compound	space group	case	theory	remark	result	observed
(001)-oriented ZrS surface	P4/nmm, No. 129	film 16.1 angstroms in thickness	DFT (LDA)	-	E_surf 0.52 J/m²	-
CrTaO4	Cmmm	(100) surface, 9.8 Å film	DFT-PBE	-	largest on-site spin moment 3.071 μ_B	-
Cu	-	slab cut parallel to the (111) plane, thickness ≈ 10 Å, Pd substituted for the outermost Cu	DFT-PBE	-	electronic DOS in a window of about ±0.2 eV centered on the Fermi energy 0.398 states/eV per atom	-
Ta₂Si	-	slab cut parallel to the (101) plane, thickness ≈ 10 Å, Ni substituted for the outermost Si	DFT-PBEsol	-	electronic DOS in a window of about ±0.2 eV centered on the Fermi energy 1.018 states/eV per atom	-
Ti₃Nb₃Al₂C₄	P3m1, No. 156	Sc-for-Ti substitution (Sc_Ti) (site 2 of 3), x_Sc = 16.7%	DFT-r2SCAN	-	electronic DOS in a window of about ±0.4 eV centered on the Fermi energy 0.302 states/eV per atom	-
SnGeSeTe	R3m	(11-20) surface, 8.4 Å film	DFT-r2SCAN	-	electron affinity 4.00 eV	-
tetragonal TlInSe₂	I4/mcm, No. 140	-	DFT-PBEsol	-	a-axis lattice constant 7.987 Å; lattice constant c 6.815 Å	a = 8.064, c = 6.833 Å (diffraction)
CaCdNi₅Zn₅	P3m1, No. 156	-	RPBE	-	electronic DOS in a window of about ±0.4 eV centered on the Fermi energy 0.698 states/eV per atom	-
(10-11)-oriented In surface	R-3m, No. 166	film 8.6 angstroms in thickness	DFT-PBE	-	average nearest-neighbor distance 3.250 Å; film thickness t from the outermost nuclear positions 5.538 Å; shortest interatomic distance 3.250 Å	-
Al₃AsSb₂	Cm, No. 8	neutral Al-on-As antisite defect (Al_As), 30-atom host supercell	DFT-r2SCAN	-	computed widest DOS gap near the Fermi level EF 0.894 eV; computed ε(lowest unoccupied) − ε(highest occupied) 0.000 eV	-
WGeSi	Amm2, No. 38	Sn-for-Ge substitution (Sn_Ge) (next to 1 Ge, 4 Si and 5 W), x_Sn = 25%	DFT-PBEsol	-	electronic DOS in a window of about ±0.4 eV centered on the Fermi energy 0.226 states/eV per atom	-
(110)-oriented HfTaSi surface	Fmmm, No. 69	film 4.5 angstroms in thickness	SevenNet-l3i5 (machine-learned potential)	-	E_surf 2.05 J/m²	-
CaB₃C₃	R3m, No. 160	Ce-for-Ca substitution (Ce_Ca), 1/4 substitution	DFT-PBEsol	-	substitution energy E_sub -0.99 eV	-
Ba₃Ta₂O₈	R-3m, No. 166	-	DFT-PBE	doubtful	directional harmonic mean hole mass ⟨1/mh*⟩⁻¹ 2.551 m_e	-
HfSn₂SSe₅	Cm, No. 8	freestanding sheet, 2-layer slab	DFT (LDA)	doubtful	electron affinity 5.96 eV	-
(001)-oriented WMo₂Si₆ surface	C222, No. 21	film 13.2 angstroms in thickness	PET-OMat-S (machine-learned potential)	-	E_surf 1.62 J/m²	-